{"formula": "cubic cesium thallium trichloride (CsTlCl3)", "sg": "Fm-3m, No. 225", "xc": "vdW-DF2", "mean electron mass [m_e]": 0.29}
{"formula": "monoclinic ruthenium(VIII) oxide (RuO4)", "sg": "C2/c, No. 15", "case": "-0.75% biaxial strain in the (100) plane", "xc": "rev-vdW-DF2", "mean electron mass [m_e]": 2.42}
{"formula": "SnGe4SeTe4", "sg": "Cm", "xc": "GLLB-SC", "mean electron mass [m_e]": 0.26}
{"formula": "rhombohedral scandium aluminate (ScAlO3)", "sg": "R3c, No. 161", "xc": "DFT (LDA)", "remark": "doubtful", "mean electron mass [m_e]": 2.64}
{"formula": "nitratine (sodium nitrate)", "xc": "DFT (r2SCAN)", "mean electron mass [m_e]": 2.60}
{"formula": "Bi2S3", "case": "sheet, +1% biaxial strain in its plane", "xc": "PBEsol+D3(BJ)", "mean electron mass [m_e]": 0.30}
{"formula": "orthorhombic Pb2MgSSe2", "sg": "Immm, No. 71", "xc": "DFT-PBEsol", "mean electron mass [m_e]": 0.20}
{"formula": "Pb2SnTiO6", "sg": "P4/mmm", "xc": "revTPSS", "remark": "doubtful", "mean electron mass [m_e]": 0.68}
{"formula": "orthorhombic Cu2SiP2Cl2", "sg": "Fmm2, No. 42", "xc": "WC", "remark": "doubtful", "mean electron mass [m_e]": 0.40}
{"formula": "trigonal Ba2SbI", "sg": "P3m1, No. 156", "xc": "DFT-PBE", "mean electron mass [m_e]": 0.76}
{"formula": "wurtzite gallium(III) arsenide", "case": "-2.25% uniaxial strain along [11-20]", "lab value": "unstrained GaAs (F-43m): electron mass = 0.067 m_e (bulk)", "xc": "DFT (r2SCAN)", "mean electron mass [m_e]": 0.06}
{"formula": "molybdenum diselenide (MoSe2)", "case": "2D sheet", "xc": "DFT (LDA)", "mean electron mass [m_e]": 0.50}
{"formula": "monoclinic InGaO3", "sg": "Cm, No. 8", "case": "-1.6% uniaxial strain along [001]", "xc": "DFT-PBEsol", "mean electron mass [m_e]": 0.18}
{"formula": "rhombohedral In2GaAlP4", "sg": "R3m, No. 160", "xc": "mBJ", "mean electron mass [m_e]": 0.18}
{"formula": "orthorhombic LiGaSiO4", "sg": "I212121, No. 24", "case": "at 3 GPa", "xc": "DFT (r2SCAN)", "mean electron mass [m_e]": 0.44}
{"formula": "Ba2CaWO6", "sg": "I4/m", "case": "-3% biaxial strain in the (110) plane", "xc": "DFT-PBEsol", "mean electron mass [m_e]": 0.79}
{"formula": "monoclinic Na2H2OS", "sg": "Pm, No. 6", "xc": "DFT-PBEsol", "mean electron mass [m_e]": 0.39}
{"formula": "open-framework silicon (Si24)", "case": "+3% biaxial strain in the (100) plane", "lab value": "unstrained Si (Fd-3m): electron mass = 0.26 mₑ (a conductivity mass)", "xc": "DFT-PBE", "mean electron mass [m_e]": 0.29}
{"formula": "orthorhombic ordered Na0.25Li0.75H", "sg": "Pmmm, No. 47", "case": "-1.5% biaxial strain in the (100) plane", "xc": "DFT-PBE", "mean electron mass [m_e]": 0.37}
{"formula": "rhombohedral In2GaAlO6", "sg": "R3, No. 146", "case": "+3% biaxial strain in the (0001) plane, other dimensions held", "xc": "RPBE", "mean electron mass [m_e]": 0.17}
{"formula": "trigonal Pb2ZnSTe2", "sg": "P3m1, No. 156", "xc": "DFT (LDA)", "mean electron mass [m_e]": 0.20}
{"formula": "trigonal Ga3Sc2AlPN5", "sg": "P3, No. 143", "xc": "DFT (LDA)", "mean electron mass [m_e]": 0.86}
{"formula": "rhombohedral Sc2Ga2AlN5", "sg": "R3m, No. 160", "case": "on the lattice of Sc2In2AlN5", "xc": "r²SCAN+rVV10", "mean electron mass [m_e]": 0.36}
{"formula": "Mg4AlNbO8", "sg": "I-4", "case": "+2.25% shear strain between [001] and [100]", "xc": "DFT-PBE", "mean electron mass [m_e]": 0.43}
{"formula": "Ta3NbO10", "sg": "Pm", "case": "at 10 GPa", "xc": "DFT-PBEsol", "mean electron mass [m_e]": 0.53}
{"formula": "CuAu-I Ga0.5Al0.5As", "case": "-0.5% biaxial strain in the (001) plane", "xc": "DFT (LDA)", "mean electron mass [m_e]": 0.14}
{"formula": "ScAlN2", "sg": "Cm", "case": "-1.5% uniaxial strain along [001]", "xc": "DFT (r2SCAN)", "mean electron mass [m_e]": 0.90}
{"formula": "monoclinic Li4SiGeO6", "sg": "Cm, No. 8", "case": "-1.2% uniaxial strain along [001]", "xc": "vdW-DF2", "mean electron mass [m_e]": 0.64}
{"formula": "trigonal K3NaTe2O6", "sg": "P-3, No. 147", "xc": "r²SCAN+D4", "mean electron mass [m_e]": 1.18}
{"formula": "trigonal In3GaSe3S", "sg": "P3m1, No. 156", "xc": "PBEsol+D3", "mean electron mass [m_e]": 0.07}
{"formula": "trigonal Al3PAs2", "sg": "P3m1, No. 156", "xc": "DFT-PBEsol", "mean electron mass [m_e]": 0.32}
{"formula": "Cs2ZnS2O6", "sg": "R-3m", "xc": "DFT-PBEsol", "mean electron mass [m_e]": 0.52}